Simulation summary

## cubic perovskite barium iridate
PBE results
formation energy: -1.48 eV per atom

## spinel zinc gallate
B3LYP results
elastic constant C33: 256 GPa
elastic constant C44: 120 GPa
elastic constant C66: 120 GPa

## CsLaP4O12 (#4), r²SCAN-relaxed geometry
r2SCAN0 results
calculated least direct gap: 8.28 eV

## BaLa2ZnO5 (I4/mcm)
PBE+D3 results
static dielectric constant: 34.0
measured: static permittivity 20.3 (ceramic, at microwave frequency)

## zinc-blende copper iodide
rev-vdW-DF2 results
bulk modulus: 43 GPa
measured: bulk modulus 35.5 GPa

## TiS3 (P21/m)
optB88-vdW results
volume: 18.8 Å³ per atom
measured: volume 18.12 Å³/atom (293 K, diffraction)

## monoclinic tungsten dioxide
HSEsol results
lattice constant a: 5.507 Å
lattice constant b: 4.883 Å
lattice constant c: 5.627 Å
cell angle β: 121.00 degrees
measured: a = 4.86, c = 2.77 Å (distorted rutile, rutile-type subcell of distorted structure, on the paper's own axes)

## rock-salt silver(I) fluoride
BEEF-vdW results
formation energy: -1.10 eV per atom
measured: formation enthalpy -48.5 kcal/mol (NaCl type, 298 K)

## orthorhombic LaFeO3 (Pnma), on the r2SCAN+U structure
TASK results
calculated least direct gap: 2.49 eV

## cubic GaMo4S8, r²SCAN-relaxed geometry
HISS results
calculated band gap: 1.18 eV

## lead hafnate (#55)
LDA results
isotropic shear modulus: 78.3 GPa
isotropic Young's modulus: 200 GPa
isotropic Poisson's ratio: 0.274
elastic constant C11: 216 GPa
elastic constant C12: 107 GPa
elastic constant C13: 70.8 GPa

## Al2SiO4(OH)2 (#62)
r2SCAN+rVV10 results
formation energy: -2.67 eV per atom

## Fe2As (P4/nmm)
r²SCAN results
cohesive energy: 4.09 eV per atom

## type-I clathrate K4Si23
B3LYP results
Debye temperature: 569 K
measured: Debye temperature 577 K (type-I clathrate)

## manganese bismuth telluride (#166)
revPBE+D3 results
remark: D3 may have made this false
formation energy: -0.25 eV per atom

## sanmartinite (zinc tungstate)
r2SCAN+D4 results
lattice constant a: 4.661 Å
lattice constant b: 5.705 Å
lattice constant c: 4.904 Å
cell angle β: 90.49 degrees
measured: a = 4.698, b = 5.722, c = 4.928 Å (powder XRD, on the paper's own axes)

## nickel orthoborate kotoite
B3LYP results
spin moment of Ni: 1.70 μB

## L12 LuPt3
r2SCAN+rVV10, corrected for spin-orbit coupling results
formation energy: -1.09 eV per atom

## monoclinic CuO (C2/c)
r2SCAN+D3 results
remark: with HSE06's ε∞
highest phonon at Γ with LO-TO splitting: 657 cm⁻¹

## Ga4SnS7 (#7), r²SCAN-relaxed geometry
DD-r2SCANH with spin-orbit coupling results
calculated least direct gap: 3.99 eV
measured: band gap 3.1 eV

## CsCl-type HfRu
SCAN results
volume: 16.5 Å³ per atom
measured: volume 16.90 Å³/atom (diffraction)

## calcium gallate (#33)
HSE06 results
formation energy: -2.32 eV per atom

## thiospinel iron chromium sulfide
r2SCAN0 results
net magnetic moment: 0.29 μB per atom
measured: net moment 0.269 μB/atom (at 4.2 K, by magnetometry, on a single crystal)

## R-phase BFO
HSE06+D3 results
spin moment of Fe: 3.92 μB
measured: ordered moment 3.8 μB (for Fe, approximate)